r2SCAN run on Li₂In (Cmcm) finished: volume per atom = 19 Å³/atom
r2SCAN run on Lu₃AlO₆ (R3̄), (112̄3) surface finished: surface energy γ = 1.5 J/m^2
r2SCAN run on BaSrNi (C2/m), neutral vacant Ni site (VNi), Ni-rich limit finished: E_f = 0.6 eV
r2SCAN run on Sc₂Zr₃N₄ (P3̄m1) finished: volume per atom = 13 Å³/atom
r2SCAN run on La₃ZnN (Pnma) finished: D_calc = 6.37 g/cm3, energy relative to competing phases = -35 meV per atom, cohesive energy = 4.41 eV/atom, density of states at the Fermi level = 0.39 per eV per atom
HSE06 run on Cs₂HfW₃O₁₂ (R3̄m) finished: calculated band gap E_g = 4.0 eV [experiment: CsHf0.5W1.5O6 (alloy, Fd-3m): band gap 3.5 eV (diffuse reflectance)]
G₀W₀@r2SCAN run on LaZn₂PN₄ (I4̄2m), start: r²SCAN finished: minimum over k of E_c(k) − E_v(k) in r2SCAN-based G0W0 = 4.15 eV, direct QP gap minus fundamental QP gap (G_0W_0 from r2SCAN) = 0.63 eV
r2SCAN run on Th3Tl5 (Cmcm) finished: total magnetic moment per atom = 0.0 μB per atom
r2SCAN+rVV10 run on bismuth arsenate (I4₁/a) finished: shear modulus μ = 46 GPa, Young's modulus = 125 GPa
r2SCAN, against HSE06's band edges run on orthorhombic zinc tin nitride (Pna2₁), C substitutional on N (CN) finished: donor level below the CBM = 0.77 eV, acceptor ionization energy = 1.04 eV, ionization energy of the deepest defect level, measured from the nearer band edge = 0.56 eV
DD-RSH-CAM run on BeHgSi₂P₄ (I4̄) finished: calculated E_g (DD-RSH-CAM) = 1.88 eV
r2SCAN+rVV10 run on cubic sodium molybdate finished: DOS effective mass of electrons m_de = 17.44 m_e, density of states effective mass of holes m_dh = 21.51 m_e, smallest splitting between the lowest and next conduction bands near the conduction band minimum = 0.00 eV, m*_e along the lightest axis = 7.59 m_e, largest principal value of the conduction-band effective mass tensor = 7.59 m_e, abs(E_c↑ − E_c↓) = 0.00 eV
r2SCAN run on Ti₂SnO₅ (Pmmn) finished: total magnetic moment per atom = 0.0 μB per atom
r2SCAN run on SrMg₄Zn (Pmma) finished: total magnetic moment per atom = 0.0 μB per atom
r2SCAN run on ZrPtCu₄ (F4̄3m) finished: total magnetic moment per atom = 0.0 μB per atom
r2SCAN run on Ti₃Nb₂MoB₄ (Amm2) finished: shear modulus μ = 168 GPa, Young's modulus = 404 GPa